Computed values

NaAg2 (Fd-3m), under 2.5 GPa; PBE; average volume per atom: 20.5 A^3/atom; vs experiment: NaAg2 (Fd-3m) at ambient pressure: volume = 20.72 Å³/atom (diffraction)
Na2HgI4 (I-4); PBE; average volume per atom: 46.8 A^3/atom
NbAs2 (C2/m); AM05; average volume per atom: 17.7 A^3/atom; vs experiment: volume = 18.01 Å³/atom (295 K, diffraction)
Cd2HgS3 (P3m1); PET-OMat-S+D3(BJ) (machine-learned potential); average volume per atom: 25.4 A^3/atom